Ir₂PrZr₂ (I4/mmm) / r2SCAN meta-GGA (remark: 4f moments left out) / magnetic moment: 0.00 μB per atom
NaSr4GdYAl(BO3)6 (P1) / r2SCAN0 (remark: the magnetic order is undecided) / magnetic moment: 0.22 μB per atom
Tc3Sb3As4 (Im-3m) / r2SCAN+rVV10 / magnetic moment: 0.00 μB per atom
VSiN3 (P-3m1) / r2SCAN meta-GGA / magnetic moment: 0.00 μB per atom
C₂MgN₂Zr₃ (I4/mmm) / r2SCAN meta-GGA / magnetic moment: 0.00 μB per atom
Zn4TeSe3 (P3m1) / r2SCAN+rVV10 / magnetic moment: 0.00 μB per atom
GeLiNi (P6₃/mmc) / r2SCAN meta-GGA / magnetic moment: 0.00 μB per atom
Ga₃InTe₄ (P3) / r2SCAN+rVV10 / magnetic moment: 0.00 μB per atom
CLa₃Si₃Th₂ (P6₃/mcm) / r2SCAN meta-GGA / magnetic moment: 0.00 μB per atom
La11AgAl6B60 (Pmm2) / r2SCAN meta-GGA / magnetic moment: 0.00 μB per atom
Ag₅Al₇Ca (Imm2) / r2SCAN meta-GGA / magnetic moment: 0.00 μB per atom
Ca₄Lu₂O₇ (P1̄) / r2SCAN meta-GGA / magnetic moment: 0.00 μB per atom
BaO₃Ru (P2₁/m) / r2SCAN meta-GGA / magnetic moment: 0.00 μB per atom [experiment: BaO3Ru (3C cubic perovskite, Pm-3m): saturation moment per atom 0.16 μB]
BeMg₃S₄ (I4̄2m) / HSE06 hybrid DFT / magnetic moment: 0.00 μB per atom
HInNS₂Y (R3̄m) / HSEsol / magnetic moment: 0.00 μB per atom
H₄MnO₅P₂ (Cc) / r2SCAN+U+rVV10 / magnetic moment: 0.00 μB per atom